First-principles data

Within DFT (PBEsol), an isolated sheet of Mo₂S₃Se is found to have an effective mass of electrons of 0.48 m_e.
Hf₃ZrMoWN₆ [R3] was studied in r2SCAN meta-GGA, where its a-axis length equals 5.216 angstrom and its lattice parameter c equals 17.34 angstrom.
Within rev-vdW-DF2, the (010) surface of GaAl4Sb5 [Imm2] (10.9 Å film) is found to have an ionization potential (IP) of 4.9 eV.
Within PBE+D3(BJ), WSSe [Pm] is found to have an a-axis length of 5.568 angstrom, a cell length b of 3.217 angstrom, a lattice parameter c of 12.49 angstrom, a density of 8.755 g cm⁻³, a mean nearest-neighbour (NN) spacing of 2.450 angstrom and an interaxial angle β in the conventional cell of 90.00 °.
Within DFT-LDA, the (110) surface of Li2AgGe [Fm-3m] (4.4 Å film) (remark: doubtful: it includes the strain energy of another functional's geometry) is found to have a γ_surf of 0.8 J/m^2.
The neutral Liᵢ defect in lonsdaleite Si (36-site supercell, all Δμ = 0 relative to the elemental phases) was studied in PET-MAD-S 1.6 (machine-learned potential), where its ΔEf equals -0.4 eV.
Within DFT (PBEsol), the (112̄0) face of Hf₄Al₂CN [P3̄m1] (4.8 Å thick) is found to have a γ_surf of 2.4 J/m^2.
Within DFT (PBEsol), the (101̄0) face of Al₂Cu [P3̄m1] (4.9 Å thick) is found to have a density of states N(E) averaged over approximately EF ± 0.2 eV of 0.464 states/eV per atom.
Within GW (G₀W₀@PBEsol), antifluorite Li₂S is found to have a calculated band gap of 4.9 eV.
Within MS2, Al2In2Sb3N [Cmm2] (remark: doubtful: it includes the strain energy of another functional's geometry) is found to have a mixing energy relative to In₄Sb₃N and Al₄Sb₃N in the P4̄3m structure of -19.80 meV per atom.
Within r2SCAN meta-GGA, the (0 1 0) face of IrPtSi₂ [P2₁/m] (3.6 Å thick) (remark: doubtful: it includes the strain energy of another functional's geometry) is found to have a γ_surf of 1.5 J/m^2.
Ta₂CN [P3m1] was studied in DFT-LDA, where its density of states N(E) averaged over approximately EF ± 0.2 eV equals 0.579 states/eV per atom.
Within GFN1-xTB (tight binding), Ge₃Si₂C [P3m1] is found to have a density of states N(E) averaged over approximately EF ± 0.4 eV of 0.149 states/eV per atom.
Within Stillinger-Weber (force field), Cd2SSe [P3m1] is found to have a bulk elastic modulus of 57 GPa.
Within DFT (PBEsol), the (112̄0) face of ZrRuN₂ [R3̄m] (8.3 Å thick) (remark: doubtful: it includes the strain energy of another functional's geometry) is found to have a γ_surf of 3.1 J/m^2.
W [Pm-3n] was studied in DFT (PBEsol), where its atomic volume equals 16 Å³ per atom. Experimentally, it has a volume of 16.42 Å³/atom (diffraction).
Within PBE+U, the neutral v_C defect in rhodochrosite (MnCO₃) [R3̄c] (40 atoms per supercell) is found to have a total magnetic moment per cell of 2 μ_B and a largest on-site spin moment of 4.687 μ_B.
Bi substituting for Se (site 3 of 3) in Nb2Se3Te [P3m1] (16.7% Bi) was studied in DFT (PBE) (remark: doubtful: the average over energy may be far from the value at the Fermi level itself, and can even change the other way), where its density of states N(E) averaged over approximately EF ± 0.4 eV equals 0.724 states/eV per atom.
An isolated sheet of In₅GaSe₆ [Cm] (number of layers: 1) was studied in DFT-LDA (remark: doubtful), where its electron affinity (EA) equals 4.4 eV.
Within DFT (PBEsol), the neutral Hᵢ defect in TaNb₂C₃ [P2/m] (24 atoms per supercell) is found to have a density of states N(E) averaged over approximately EF ± 0.4 eV of 0.310 states/eV per atom.
Within DFT (PBE), the Fe_Ru defect in marcasite-type RuSb₂ (doped with 12.5% iron and biaxially strained by -2.4% in the (001) plane) (remark: doubtful: the moment doesn't fit the electron count, so bands are partly filled on this k-mesh) is found to have a calculated electronic gap between occupied and empty levels of 0.000 eV.
Within rSCAN, WTi₃Se₅Te₂S [P3m1] is found to have a density of states N(E) averaged over approximately EF ± 0.4 eV of 0.412 states/eV per atom.
Within PBE+D3(BJ), InGaSSe [Cm] is found to have a directional harmonic mean hole mass ⟨1/mh*⟩⁻¹ of 0.241 m_e.
The (1 1 0) face of L10 NiZn [P4/mmm] (7.7 Å thick) was studied in DFT (PBEsol) (remark: doubtful: it includes the strain energy of another functional's geometry), where its γ_surf equals 1.9 J/m^2.